First-principles data

o-SiP was studied in r2SCAN+rVV10, where its ΔEf equals -0.17 eV atom⁻¹. As measured, SiP (Cmc21) has a formation enthalpy of -0.325 eV/atom.
Within r2SCAN+rVV10, Heusler Ni2HfSn is found to have a volume of 14.9 Å3/atom. In experiments on Ni2HfSn (Fm-3m), the volume is 15.19 Å³/atom (diffraction).
hcp Mg [P63/mmc] was studied in vdW-DF2, where its volume equals 23.1 Å3/atom. Measurements on it find a volume of 23.24 Å³/atom (diffraction).
Within revPBE+D3, α-CsCl [Pm-3m, no. 221] is found to have a ΔEf of -2.12 eV atom⁻¹. In experiments on it, the formation enthalpy is -432.9 kJ/mol, or -2.243 eV/atom (B2, 298 K).
KPb2Cl5 [P21/c, no. 14] was studied in r2SCAN+rVV10 (remark: it relaxed far from the starting structure), where its volume equals 26.9 Å3/atom. In experiments on it, the volume is 27.44 Å³/atom (diffraction).
Sr2CaWO6 [P21/c] was studied in HSE06, where its ΔEf equals -2.85 eV atom⁻¹.
beta-Bi2Mo2O9 was studied in HSE06+D3 (remark: D3 may have made this false), where its volume equals 14.4 Å3/atom. Measurements on it find a volume of 14.81 Å³/atom (diffraction).
Within r²SCAN, CoP3 [Im-3] is found to have an aggregate Young's modulus of 307 GPa, a Poisson coefficient ν in the isotropic approximation of 0.171, an elastic constant C11 of 342 GPa, an elastic constant C12 of 62.5 GPa, an elastic constant C13 of 62.5 GPa and an elastic constant C33 of 342 GPa.
Within AM05, cubic Laves phase HoPt2 is found to have a volume of 18.0 Å3/atom. Experiment gives it a volume of 18.23 Å³/atom (diffraction).
2-MnP4 (at the r2SCAN geometry) was studied in HSE06 with spin-orbit coupling, where its calculated direct band gap equals 1.68 eV. When MnP4 (monoclinic 8-layer (8L), C2/c) is measured, the band gap is 0.28 eV (single crystal, thermal gap, twice the resistivity activation energy, resistivity vs temperature).
CeVO4 [I41/amd] was studied in HSE06, where its Ce spin magnetic moment ms equals 0.95 Bohr magnetons.
Within revPBE, chalcopyrite AgFeSe2 [I-42d, no. 122] (remark: in its own antiferromagnetic order) is found to have a net magnetic moment μ of 0.00 μB per atom.
galaxite (MnAl2O4) was studied in r²SCAN, where its calculated E_gap equals 3.20 eV.
Within BEEF-vdW, iridarsenite (IrAs2) [P21/c, no. 14] is found to have a lattice parameter along the a axis of 6.163 angstrom, a b of 6.177 angstrom, a c-axis length of 6.269 angstrom and an angle between the a and c axes of 112.95 degrees. As measured, it has a = 6.055, b = 6.072, c = 6.159 Å (powder, on the paper's own axes).
A15 Nb3Al was studied in r2SCANh, where its ΔEf equals -0.25 eV atom⁻¹. In experiments on it, the formation enthalpy is -77 kJ/mol, or -0.2 eV/atom (powder, 298 K, Knudsen effusion vapour pressure).
Within r²SCAN, Ag8SnSe6 [Pmn21, no. 31] (remark: it relaxed far from the starting structure) is found to have a lattice parameter along the a axis of 8.067 angstrom, a b of 7.845 angstrom and a c-axis length of 11.031 angstrom. In the lab, Ag8SnSe6 (Pmn21) shows a = 11.07 Å (β', 298 K, on the paper's own axes).
Within optB86b-vdW, Heusler Pd2HfAl is found to have a lattice parameter along the a axis of 6.384 angstrom. In the lab, Pd2HfAl (Fm-3m) shows a = 6.37 Å (L2_1, polycrystal, powder XRD Rietveld).
Within PBEsol with its own U and V, magnetoplumbite-type BaFe12O19 (cell and ions relaxed in r2SCAN+U) is found to have a Fe spin magnetic moment ms of 3.90 Bohr magnetons. In experiments on BaFe12O19 (P63/mmc), the ordered moment is 4.27 μB (single crystal, for Fe, 4 K, single-crystal neutron diffraction).
Within revPBE+D3, K2Hg(CN)4 [Fd-3m] is found to have a shear modulus of a randomly oriented polycrystal of 2.26 GPa, an aggregate Young's modulus of 6.42 GPa, a Poisson coefficient ν in the isotropic approximation of 0.420, an elastic constant C11 of 18.6 GPa, an elastic constant C12 of 10.8 GPa and an elastic constant C13 of 10.8 GPa.
Within r2SCAN+D4, Hf2SnC MAX phase [P63/mmc, no. 194] is found to have a lattice parameter along the a axis of 3.322 angstrom and a c-axis length of 14.408 angstrom. As measured, it has a = 3.32, c = 14.388 Å.
Within HSE06+D3, Pb4(BO3)2(SO4) [P21/c, no. 14] is found to have a calculated E_gap of 4.18 eV. In experiments on it, the band gap is 4.03 eV (monoclinic).
Within r2SCAN0, YInO3 [P63cm, no. 185] is found to have a lattice parameter along the a axis of 6.250 angstrom and a c-axis length of 12.210 angstrom. Experimentally, it has a = 6.273, c = 12.256 Å (powder X-ray diffraction).
Within optB86b-vdW, ReB4 [P63/mmc, no. 194] is found to have a shear modulus of a randomly oriented polycrystal of 220 GPa, an aggregate Young's modulus of 535 GPa, a Poisson coefficient ν in the isotropic approximation of 0.214, an elastic constant C11 of 568 GPa, an elastic constant C12 of 128 GPa and an elastic constant C13 of 122 GPa.
rock-salt RbBr [Fm-3m, no. 225] was studied in LAK, where its lattice parameter along the a axis equals 6.862 angstrom. In the lab, it shows a = 6.86 Å.